DFT results

According to r2SCAN meta-GGA, monoclinic Ir2SbAsTe2 (space group Pc, #7) has a calculated smallest valence-to-conduction band separation at the same k-point of 1.24 eV.
According to HSE06+D3, hexagonal BaICl (space group P6_3/mmc, #194) has a calculated energy band gap of 4.02 eV.
At the r2SCAN meta-GGA level, orthorhombic CaBeC (space group Pnma, #62) shows a crystal density of 2.59 g/cm3 and a cohesive energy of 4.66 eV atom⁻¹.
According to r2SCAN meta-GGA, tetragonal Cs2MnCrO4 (space group I-4, #82) has a crystal density of 4.86 g/cm3, a formation energy ΔEcp relative to the most competing phases of 28 meV atom⁻¹ and a cohesive energy of 4.41 eV atom⁻¹.
According to r²SCAN+rVV10, RbAuSi4As4 (space group P2/m) has an incompressibility of 34 GPa.
According to r²SCAN+U, monoclinic ZnNi4O5 (space group C2/m, #12) has a crystal density of 6.81 g/cm3 and a formation energy ΔEcp relative to the most competing phases of 25 meV atom⁻¹.
According to r²SCAN+U, rhombohedral CrMoO3F3 (space group R3, #146) has a maximum local magnetic moment of 2.36 μB, a Js of 0.00 T and a FM stabilisation energy against the most favourable competing order of -3.7 meV per magnetic atom.
According to r2SCAN meta-GGA, rhombohedral CoSnO3 (space group R-3, #148) has a maximum local magnetic moment of 2.56 μB, a Js of 0.00 T and a FM stabilisation energy against the most favourable competing order of -6 meV per magnetic atom.
According to rev-vdW-DF2, hexagonal AsF5 (space group P6_3/mmc, #194) has a mean atomic volume of 15.2 Å3/atom. In experiments on AsF5 (P63/mmc), the volume is 15.42 Å³/atom (diffraction).
According to r²SCAN+rVV10, monoclinic Rb4Tl4CaO5 (space group C2/m, #12) has a formation energy per atom of -1.28 eV atom⁻¹.
At the r2SCAN meta-GGA level, KAu (space group P63/mmc) shows a mean atomic volume of 36.8 Å3/atom.
At the derived from the RPA on formation and cohesion (on PBEsol's orbitals) level, Sr2Bi (space group I4/mmm) shows an energy of formation of the compound per atom of strontium at the RPA level of -1.31 eV.